Calculations on orthorhombic ordered Zr$_{0.5}$Ti$_{0.5}$O$_{2}$ [Pmn2$_{1}$, #31] with HSE06 yield a calculated band-gap energy of 4.94 eV. Measurements on Zr0.5Ti0.5O2 (alloy, Pbcn) find a band gap of 3.65 eV (diffuse reflectance at room temperature).
Calculations on Mo at the Al position in hexagonal IrAl$_{3}$ [P6$_{3}$/mmc, #194] (sublattice concentration 1/36) with r2SCAN yield a substitution energy of 0.09 eV.
Calculations on Ca substituting for Na (4-fold site) in Na2CrO4 [Cmcm] (1 in 12) with PBE yield a total spin moment m$_{s}$ of the cell of 1 Bohr magnetons and a largest atomic spin magnetic moment of 0.233 Bohr magnetons.
With PBEsol, we obtain for trigonal Ru$_{3}$Ti$_{2}$Sc [P-3m1, #164] a volumetric mass density of 8.385 g/cc, an average nearest-neighbour interatomic distance of 2.633 Å, a cell parameter a of 4.354 Å, a unit-cell edge length c of 5.355 Å, an average distance from Sc to its 8 nearest neighbors of 2.683 Å and an average distance from Ti to its 8 nearest neighbors of 2.664 Å.
Calculations on orthorhombic ordered Na$_{0.5}$Li$_{0.5}$C [Imm2, #44] with r2SCAN yield a volume of 15.1 Å3/atom.
Calculations on Ga4Al2N5P [P3m1] with PET-MAD-S 1.6 (machine-learned potential) yield a C44 of 78.58 GPa, a polycrystalline Poisson's ratio ν (Hill average) of 0.277 and a Vickers hardness H$_{V}$ from an empirical formula of 13.09 GPa.
With HSE06, we obtain for alpha-SnS(010) surface [Pnma, #62] (film thickness 4.0 Å) an E$_{vac}$ − E$_{CBM}$ of 3.62 eV. When SnS (Pnma) is measured, the electron affinity is 3.65 eV (single crystal, 300 K, XPS and IPES).
With PBE+D3(BJ), we obtain for monoclinic ordered Hf$_{0.5}$Zr$_{0.5}$SeTe [C2/m, #12] a mean spacing of neighbouring layers of 6.418 Å.
With PBE, we obtain for tetragonal TiLiO$_{2}$(110) surface [P4/mmm, #123] (film thickness 6.3 Å) a γ$_{surf}$ of 0.75 J/m2.
Calculations on monoclinic ordered Sn$_{0.5}$Ge$_{0.25}$Si$_{1.25}$C [Pm, #6] with PBE (remark: doubtful: the cell and its end members may not have kept one structure) yield an energy relative to the composition-weighted average of Ge$_{3}$Si$_{5}$C$_{4}$ and Sn$_{3}$Si$_{5}$C$_{4}$ in their Pm forms of 59.89 meV/atom.
With PBEsol, we obtain for monoclinic AlGaInN$_{3}$(100) surface [P2$_{1}$, #4] (film thickness 9.8 Å) a γ$_{surf}$ of 1.94 J/m2.
Calculations on Sb at the Nb position in trigonal NbHfS$_{4}$ [P-3m1, #164] (sublattice concentration 1/4) with PBE+D3(BJ) yield a DOS near E$_{F}$ (about ±0.4 eV) of 0.240 states/eV per atom.
With PBE, we obtain for neutral As on the Ga site in cubic Ga$_{4}$As$_{3}$N [P-43m, #215] (32-atom supercell) a max. displacement of host atoms of 0.496 Å.
With PBE, we obtain for a slab model of the (0001) surface of Sb (thickness: approx. 15 Å) a work function Φ of 4.18 eV.
Calculations on orthorhombic MgSrO$_{2}$(001) surface [Pnma, #62] (film thickness 16.3 Å) with rigid-ion Morse (force field) yield a γ$_{surf}$ of 1.13 J/m2.
With r2SCAN+D4, we obtain for the (11-20) surface of BeZn2SSe2 [P3m1] (9.5 Å film) an IP of 6.03 eV.
With revPBE+D3(BJ), we obtain for delta-GaSe a directionally averaged hole effective mass (harmonic mean) of 0.272 m_0. As measured, GaSe (P63mc) has a hole mass of 1.33 m_e (film, 2 layers, in the basal plane, room-temperature ARPES).
With PBE0, we obtain for monoclinic BiSb$_{3}$STe$_{5}$ [Cm, #8] a calculated band-gap energy of 0.86 eV.
Calculations on monoclinic Pb$_{2}$Na$_{3}$(110) surface [C2/m, #12] (film thickness 5.1 Å) with LDA (remark: doubtful) yield a DOS near E$_{F}$ (about ±0.2 eV) of 0.446 states/eV per atom.
With LDA, we obtain for trigonal NiCoTe$_{4}$(10-10) surface [P-3m1, #164] (film thickness 13.3 Å) a work function Φ of 5.09 eV.
With PBEsol, we obtain for a neutral C self-interstitial in hexagonal Mo$_{2}$NbCN$_{2}$ [P-6m2, #187] (24-atom simulation cell, with respect to the elemental phases) an E$_{form}$ of 5.69 eV.
With PET-OMat-S (machine-learned potential), we obtain for orthorhombic ordered NbAs$_{0.5}$P$_{0.5}$(010) surface [Imm2, #44] (film thickness 3.4 Å) a γ$_{surf}$ of 1.81 J/m2.
With PBEsol, we obtain for a neutral O monovacancy (site 1 of 2) in rhombohedral Al$_{2}$GaScO$_{6}$ [R3, #146] (40-atom simulation cell, with respect to the elemental phases) an E$_{form}$ of 6.41 eV.
With LDA, we obtain for a slab model of the (110) surface of ZnGeAs$_{2}$ (~8 Å thick, outermost As replaced by Bi) an E$_{vac}$ − E$_{CBM}$ of 4.48 eV.
Calculations on tetragonal Zr$_{2}$HfN$_{3}$(001) surface [I4/mmm, #139] (film thickness 13.6 Å) with PBE yield a work function Φ of 2.10 eV.
With PBE+D3(BJ), we obtain for rock-salt BaS [Fm-3m] an E$_{f}$ of -2.24 eV per atom. Experiment gives BaS (Fm-3m) a formation enthalpy of -440 kJ/mol (NaCl type (B1), 298 K).
With PBE, we obtain for Bi at the Ge position in orthorhombic ordered Sn$_{1.5}$GeSi$_{0.5}$N$_{4}$ [Imm2, #44] (sublattice concentration 1/4) (remark: doubtful) a total spin moment m$_{s}$ of the cell of 0.176 Bohr magnetons and a largest atomic spin magnetic moment of 0.030 Bohr magnetons.
Calculations on antifluorite Li$_{2}$Se with MACE-MPA-0 (machine-learned potential) yield a volume of 18.5 Å3/atom. Experimentally, Li2Se (Fm-3m) has a volume of 18.05 Å³/atom (diffraction).
With BLYP, we obtain for tetragonal CdBaPF(100) surface [P4/nmm, #129] (film thickness 8.6 Å) (remark: doubtful: it includes the strain energy of another functional's geometry) a γ$_{surf}$ of 0.55 J/m2.
Calculations on orthorhombic Ge$_{2}$N$_{2}$O(110) surface [Cmc2$_{1}$, #36] (film thickness 14.8 Å) with PBEsol yield an IP of 6.64 eV.
Calculations on layered hexagonal AlN [P63/mmc] with r2SCAN yield a calculated minimum vertical band gap of 4.087 eV. As measured, AlN (F-43m) has a smallest direct gap of 5.93 eV (film, spectroscopic ellipsometry).
Calculations on monoclinic SrLiB$_{3}$S$_{6}$ [Cc, #9] with PBE yield an average distance from Sr to its 10 nearest neighbors of 3.259 Å.